DFT results

r2SCAN+rVV10 gives K2MnBr5 (space group I4mm) (remark: without LO-TO splitting) a highest zone-center phonon frequency of 274 cm⁻¹. r2SCAN+rVV10 predicts that LiBi4Nb3O14 (space group C2/c) has a volume of 13.5 Å³ per atom. In the lab, it shows a volume of 13.56 Å³/atom (293 K, diffraction). HSE06 hybrid DFT gives YHfCoAs2 (space group P6_3mc) a computed band gap of 0.27 eV. r2SCANh, of the electrons alone, at long wavelengths gives Zr3GeO8 (space group I-42m) a birefringence of 0.078 and a refractive index of 2.134.